Calculated properties

Formula  Space group  Case  Method  Remark  Result  experimental value
Nb4AsP3  C2  under biaxial strain of +1.6% in the (001) plane  BLYP  -  average DOS within approximately ±0.2 eV of the Fermi level 0.219 states/eV per atom; elastic strain energy 9.229 meV atom⁻¹; direction-averaged in-plane stress σip (positive for tension) 5.079 GPa  -
BaCoAgIn2  I4mm  -  PBE  -  average DOS within approximately ±0.2 eV of the Fermi level 0.950 states/eV per atom; spin polarization ratio near the Fermi energy -28.23 %  -
SiC  P6_3/mmc  -  LDA  -  average DOS within approximately ±0.2 eV of the Fermi level 0.113 states/eV per atom; total energy with respect to the P63mc structure 732.0 meV atom⁻¹  -
BiFeO3  R3c  -1.5% biaxial strain in the (0001) plane, other dimensions held  r²SCAN  not the ground state  average DOS within approximately ±0.2 eV of the Fermi level 0.340 states/eV per atom; spin polarization ratio near the Fermi energy -39.13 %; largest on-site spin moment 3.597 μ_B  BiFeO3 (R3c): ordered moment 3.9 μB (for Fe, give or take 0.2, including the spin that spreads onto neighbouring oxygen, at 5 K, by inelastic neutron scattering, on a single crystal)
PtNi3GeSi3  Pm  [001] axis strained uniaxially by +3%  r²SCAN  -  average DOS within approximately ±0.2 eV of the Fermi level 0.339 states/eV per atom; elastic strain energy 5.726 meV atom⁻¹; σ (uniaxial, tension positive) 4.288 GPa  -
PbCdH4  P4/mmm  -  TPSS  -  average DOS within approximately ±0.2 eV of the Fermi level 0.083 states/eV per atom  -
Ta2WN3  P-62m  -  PBE  -  average DOS within approximately ±0.2 eV of the Fermi level 0.490 states/eV per atom  -
Co2Pd  Immm  under biaxial strain of +3% in the (001) plane  r²SCAN  -  average DOS within approximately ±0.2 eV of the Fermi level 0.939 states/eV per atom; avg. Fermi velocity vF 3.197 10⁵ m/s; spin polarization ratio near the Fermi energy -73.78 %; largest on-site spin moment 2.042 μ_B  -
Ti4CdSnC2  P-6m2  using the Zr4CdSnC2 cell parameters  WC  -  average DOS within approximately ±0.2 eV of the Fermi level 0.626 states/eV per atom  -
Pt6GeSi2  P-6  at 9 GPa  TPSS  -  average DOS within approximately ±0.2 eV of the Fermi level 0.211 states/eV per atom  -
MgPb  P4/mmm  -  LDA  -  average DOS within approximately ±0.2 eV of the Fermi level 0.417 states/eV per atom; avg. Fermi velocity vF 12.84 10⁵ m/s  -
TaMoGeSi3  Amm2  -  PBEsol  -  average DOS within approximately ±0.2 eV of the Fermi level 0.267 states/eV per atom  -
In2TeSe  P4/mmm  at 1.5 GPa  LDA  doubtful: the k-mesh, or the interpolation on it, may be too coarse  average DOS within approximately ±0.2 eV of the Fermi level 0.542 states/eV per atom; avg. Fermi velocity vF 6.271 10⁵ m/s  -
WGeSi  Cmcm  -1% biaxial strain in the (010) plane  PBEsol  doubtful  average DOS within approximately ±0.2 eV of the Fermi level 0.162 states/eV per atom  -
RbAgF3  I4/mcm  on the lattice of CsAgF3  PBE  -  average DOS within approximately ±0.2 eV of the Fermi level 0.227 states/eV per atom  -
Ba2SnRuO6  P4/mmm  -  PBEsol  -  average DOS within approximately ±0.2 eV of the Fermi level 0.350 states/eV per atom; spin polarization ratio near the Fermi energy -50.46 %; largest on-site spin moment 1.434 μ_B  -
Ge2S2SeTe  P3m1  -  vdW-DF-cx  -  average DOS within approximately ±0.2 eV of the Fermi level 0.407 states/eV per atom  -
Mn2NBr  R-3m  -  PBE  not the ground state  average DOS within approximately ±0.2 eV of the Fermi level 0.572 states/eV per atom; avg. Fermi velocity vF 2.532 10⁵ m/s; largest on-site spin moment 2.713 μ_B  -
Ga2NAs  P3m1  -  PBE  -  average DOS within approximately ±0.2 eV of the Fermi level 0.131 states/eV per atom  -
SnSi3C2Ge2  Cm  -  PBEsol  -  average DOS within approximately ±0.2 eV of the Fermi level 0.256 states/eV per atom  -
Nb4AlN5  C2/m  -  r²SCAN  -  average DOS within approximately ±0.2 eV of the Fermi level 0.331 states/eV per atom  -
AuGaAl  F-43m  +3% biaxial strain in the (001) plane  PBEsol  -  average DOS within approximately ±0.2 eV of the Fermi level 0.302 states/eV per atom; avg. Fermi velocity vF 10.65 10⁵ m/s; elastic strain energy 9.730 meV atom⁻¹; direction-averaged in-plane stress σip (positive for tension) 2.993 GPa  -
Mn2FeCo  Pmm2  [001] axis strained uniaxially by -1%  LDA  doubtful  average DOS within approximately ±0.2 eV of the Fermi level 1.164 states/eV per atom; avg. Fermi velocity vF 2.729 10⁵ m/s  -
Fe2PtNi  P2/m  [010] axis strained uniaxially by +3%  r²SCAN  -  average DOS within approximately ±0.2 eV of the Fermi level 0.850 states/eV per atom; spin polarization ratio near the Fermi energy -66.96 %; largest on-site spin moment 3.063 μ_B  -
TaSn2S3Se3  P3m1  -  optB88-vdW  -  average DOS within approximately ±0.2 eV of the Fermi level 0.289 states/eV per atom  -
V6SiAs  Pm-3  uniaxially strained by -1.5% along [001], zero transverse strain  PBE  -  average DOS within approximately ±0.2 eV of the Fermi level 1.044 states/eV per atom; elastic strain energy 3.042 meV atom⁻¹; σ (uniaxial, tension positive) -5.147 GPa  -
WReSe4  P-6m2  -  PBE+D3(BJ)  -  average DOS within approximately ±0.2 eV of the Fermi level 0.548 states/eV per atom; spin polarization ratio near the Fermi energy 11.22 %; largest on-site spin moment 0.327 μ_B  -
L12 Fe3Ga  -  -  r²SCAN  -  average DOS within approximately ±0.2 eV of the Fermi level 0.361 states/eV per atom; avg. Fermi velocity vF 3.417 10⁵ m/s; spin polarization ratio near the Fermi energy -49.60 %; largest on-site spin moment 2.531 μ_B  Fe3Ga (Fm-3m): ordered moment 1.5 μB (for Fe, 298 K, site A)
hcp Au  P6_3/mmc  under biaxial strain of +0.5% in the (11-20) plane  r2SCAN+D4  doubtful  average DOS within approximately ±0.2 eV of the Fermi level 0.287 states/eV per atom  -
BiNbC2  P3m1  -  LDA  -  average DOS within approximately ±0.2 eV of the Fermi level 0.428 states/eV per atom  -
Cd  Fm-3m  -  r²SCAN  -  average DOS within approximately ±0.2 eV of the Fermi level 0.367 states/eV per atom; elastic stiffness c11 78.85 GPa; elastic stiffness c12 41.62 GPa; elastic stiffness c44 -5.82 GPa  -
GdYTe2  P-6m2  -1.2% biaxial strain in the (11-20) plane  PBEsol  doubtful  average DOS within approximately ±0.2 eV of the Fermi level 0.992 states/eV per atom; spin polarization ratio near the Fermi energy -29.52 %  -